Computed values

Task: estimate the r2SCAN result for NaMnSb [P4/nmm].
Answer: average volume per atom 26.4 A^3/atom

Q: What does r2SCAN give for tetragonal MoO6Sr2Zn?
A: The average volume per atom is 12.4 A^3/atom.
As measured, it has a volume of 12.46 Å³/atom (diffraction).

Q: What does r2SCAN give for ReTi2 [P-3m1, No. 164]?
A: The average volume per atom is 15.6 A^3/atom.

Task: estimate the r2SCAN result for α-BaCr2O7.
Answer: average volume per atom 16.0 A^3/atom
Experiment gives it a volume of 16.02 Å³/atom (diffraction).

Q: What does rev-vdW-DF2 give for SnGeF4 [Aem2]?
A: The average volume per atom is 17.1 A^3/atom.

Q: What does r2SCAN give for BeIn2MgTe5 [P1, No. 1]?
A: The average volume per atom is 33.0 A^3/atom.

Q: What does r²SCAN+rVV10 give for Li3LaS2I2 [R-3m]?
A: The average volume per atom is 24.6 A^3/atom.

Q: What does r2SCAN give for ScTcRu2 [Fm-3m]?
A: The average volume per atom is 15.2 A^3/atom.

Task: estimate the HSE06 result for MgGeO3 [R-3c].
Answer: average volume per atom 9.4 A^3/atom
Experimentally, MgGeO3 (C2/c) has a volume of 10.88 Å³/atom (293 K, diffraction).

Q: What does r2SCAN give for LiNi2Ti [Fm-3m, No. 225]?
A: The average volume per atom is 12.0 A^3/atom.

Task: estimate the rev-vdW-DF2 result for BrITl2 [Pmma, No. 51].
Answer: average volume per atom 36.5 A^3/atom

Task: estimate the r²SCAN+rVV10 result for BaBiPo2Te [P4/nmm, No. 129].
Answer: average volume per atom 37.6 A^3/atom